## Bi2Ag [#12]
r2SCAN+rVV10 results
unscreened Drude plasma energy: 7.91 eV
minimum Drude plasma frequency over polarization directions: 7.14 eV
lowest plasmon energy: 11.32 eV
localised surface plasmon Q factor (−ε1/ε2) for 633 nm light: 1.1
αs (opaque sample): 24 %
visible light transmittance of a 10 nm film: 23 %

## body-centered cubic Au
DFT-r2SCAN results
unscreened Drude plasma energy: 9.39 eV
threshold photon energy ħω_ib for interband absorption: 1.64 eV
localised surface plasmon Q factor (−ε1/ε2) for 633 nm light: 3.0
αs (opaque sample): 18 %
visible light transmittance of a 10 nm film: 52 %
average interband contribution to Im(ε) in the 800–2500 nm range: 0.03
observed: Au (Fm-3m): plasma energy 8.45 eV (Drude fit to optical data)

## ScNiPtIn [F-43m]
DFT-r2SCAN results
unscreened Drude plasma energy: 4.27 eV
minimum Drude plasma frequency over polarization directions: 4.01 eV
lowest plasmon energy: 13.24 eV
localised surface plasmon Q factor (−ε1/ε2) for 633 nm light: 0.31
αs (opaque sample): 40 %
visible light transmittance of a 10 nm film: 38 %

## NiY2Sb2 [#194]
DFT-r2SCAN results
unscreened Drude plasma energy: 1.79 eV
minimum Drude plasma frequency over polarization directions: 1.44 eV
lowest plasmon energy: 15.41 eV
αs (opaque sample): 55 %
visible light transmittance of a 10 nm film: 32 %
hyperbolic window width: 0.03 eV

## La3RhPt [P21/m]
DFT-r2SCAN results
unscreened Drude plasma energy: 2.52 eV
minimum Drude plasma frequency over polarization directions: 2.02 eV
lowest plasmon energy: 10.67 eV
localised surface plasmon Q factor (−ε1/ε2) for 633 nm light: 0.15
αs (opaque sample): 43 %
visible light transmittance of a 10 nm film: 31 %

## Pd8Nb [#139]
DFT-r2SCAN results
unscreened Drude plasma energy: 4.81 eV
minimum Drude plasma frequency over polarization directions: 4.44 eV
lowest plasmon energy: 8.46 eV
localised surface plasmon Q factor (−ε1/ε2) for 633 nm light: 0.15
αs (opaque sample): 34 %
visible light transmittance of a 10 nm film: 13 %

## Pd7Zr3 [#12]
DFT-r2SCAN results
unscreened Drude plasma energy: 2.72 eV
minimum Drude plasma frequency over polarization directions: 1.50 eV
lowest plasmon energy: 9.88 eV
αs (opaque sample): 46 %
visible light transmittance of a 10 nm film: 18 %
hyperbolic window width: 0.00 eV

## AlZn14Ag [#38]
DFT-r2SCAN results
unscreened Drude plasma energy: 8.01 eV
minimum Drude plasma frequency over polarization directions: 7.18 eV
lowest plasmon energy: 12.14 eV
localised surface plasmon Q factor (−ε1/ε2) for 633 nm light: 0.65
αs (opaque sample): 21 %
visible light transmittance of a 10 nm film: 7 %

## Bi3Y6As2Te [#12]
r2SCAN+rVV10 results
unscreened Drude plasma energy: 2.94 eV
minimum Drude plasma frequency over polarization directions: 2.73 eV
lowest plasmon energy: 0.75 eV
transparency bandwidth above the plasmon resonance: 0.00 eV
αs (opaque sample): 63 %
visible light transmittance of a 10 nm film: 39 %

## GaPtPdNi [#216]
DFT-r2SCAN results
unscreened Drude plasma energy: 3.91 eV
lowest plasmon energy: 16.91 eV
localised surface plasmon Q factor (−ε1/ε2) for 633 nm light: 0.02
αs (opaque sample): 40 %
visible light transmittance of a 10 nm film: 29 %
average interband contribution to Im(ε) in the 800–2500 nm range: 44

## Au2MgSr2 [#71]
DFT-r2SCAN results
unscreened Drude plasma energy: 4.50 eV
minimum Drude plasma frequency over polarization directions: 3.84 eV
lowest plasmon energy: 4.37 eV
transparency bandwidth above the plasmon resonance: 0.00 eV
localised surface plasmon Q factor (−ε1/ε2) for 633 nm light: 1.4
αs (opaque sample): 30 %

## Al2Sr3Ge4 [#12]
DFT-r2SCAN results
unscreened Drude plasma energy: 3.72 eV
minimum Drude plasma frequency over polarization directions: 2.09 eV
lowest plasmon energy: 12.88 eV
αs (opaque sample): 51 %
visible light transmittance of a 10 nm film: 36 %
hyperbolic window width: 0.00 eV

## AlGa3Ag [#186]
DFT-r2SCAN results
unscreened Drude plasma energy: 8.99 eV
minimum Drude plasma frequency over polarization directions: 8.85 eV
lowest plasmon energy: 13.71 eV
localised surface plasmon Q factor (−ε1/ε2) for 633 nm light: 2.1
αs (opaque sample): 11 %
visible light transmittance of a 10 nm film: 9 %

## Al5AuNi4 [#123]
DFT-r2SCAN results
unscreened Drude plasma energy: 6.66 eV
minimum Drude plasma frequency over polarization directions: 5.88 eV
lowest plasmon energy: 17.59 eV
localised surface plasmon Q factor (−ε1/ε2) for 633 nm light: 0.01
αs (opaque sample): 36 %
visible light transmittance of a 10 nm film: 28 %

## Ag4SeF3 [#139]
DFT-r2SCAN results
unscreened Drude plasma energy: 2.63 eV
minimum Drude plasma frequency over polarization directions: 1.83 eV
lowest plasmon energy: 1.21 eV
transparency bandwidth above the plasmon resonance: 0.02 eV
αs (opaque sample): 72 %
visible light transmittance of a 10 nm film: 88 %

## SbAs [#160]
r2SCAN+rVV10 results
unscreened Drude plasma energy: 2.26 eV
lowest plasmon energy: 17.10 eV
αs (opaque sample): 36 %
visible light transmittance of a 10 nm film: 10 %
hyperbolic window width: 0.00 eV
average interband contribution to Im(ε) in the 800–2500 nm range: 49

## Ni4LuAs2 [#136]
DFT-r2SCAN results
unscreened Drude plasma energy: 3.01 eV
minimum Drude plasma frequency over polarization directions: 2.58 eV
lowest plasmon energy: 18.42 eV
localised surface plasmon Q factor (−ε1/ε2) for 633 nm light: 0.13
αs (opaque sample): 43 %
visible light transmittance of a 10 nm film: 34 %

## InCuMgY [#216]
DFT-r2SCAN results
unscreened Drude plasma energy: 5.27 eV
lowest plasmon energy: 12.16 eV
αs (opaque sample): 43 %
visible light transmittance of a 10 nm film: 29 %
average interband contribution to Im(ε) in the 800–2500 nm range: 21

## Al6CuSi2 [#189]
DFT-r2SCAN results
unscreened Drude plasma energy: 6.73 eV
minimum Drude plasma frequency over polarization directions: 6.12 eV
lowest plasmon energy: 17.01 eV
localised surface plasmon Q factor (−ε1/ε2) for 633 nm light: 0.38
αs (opaque sample): 24 %
visible light transmittance of a 10 nm film: 8 %

## ZnGa3Al [P-1]
DFT-r2SCAN results
unscreened Drude plasma energy: 9.24 eV
minimum Drude plasma frequency over polarization directions: 7.91 eV
lowest plasmon energy: 13.89 eV
localised surface plasmon Q factor (−ε1/ε2) for 633 nm light: 1.1
αs (opaque sample): 14 %
visible light transmittance of a 10 nm film: 7 %

## Zn2Pt2ScSr [#164]
DFT-r2SCAN results
unscreened Drude plasma energy: 4.77 eV
minimum Drude plasma frequency over polarization directions: 2.80 eV
lowest plasmon energy: 11.57 eV
localised surface plasmon Q factor (−ε1/ε2) for 633 nm light: 0.21
αs (opaque sample): 41 %
visible light transmittance of a 10 nm film: 34 %

## La2ON [P-3m1]
DFT-r2SCAN results
unscreened Drude plasma energy: 3.35 eV
minimum Drude plasma frequency over polarization directions: 2.74 eV
lowest plasmon energy: 1.65 eV
threshold photon energy ħω_ib for interband absorption: 2.05 eV
transparency bandwidth above the plasmon resonance: 0.40 eV
αs (opaque sample): 67 %

## AlCu4La [#65]
DFT-r2SCAN results
unscreened Drude plasma energy: 4.87 eV
minimum Drude plasma frequency over polarization directions: 4.14 eV
lowest plasmon energy: 12.56 eV
localised surface plasmon Q factor (−ε1/ε2) for 633 nm light: 1.1
αs (opaque sample): 32 %
visible light transmittance of a 10 nm film: 43 %

## CuPtRhSc [#216]
DFT-r2SCAN results
unscreened Drude plasma energy: 4.78 eV
lowest plasmon energy: 12.07 eV
threshold photon energy ħω_ib for interband absorption: 0.35 eV
localised surface plasmon Q factor (−ε1/ε2) for 633 nm light: 0.18
αs (opaque sample): 40 %
visible light transmittance of a 10 nm film: 22 %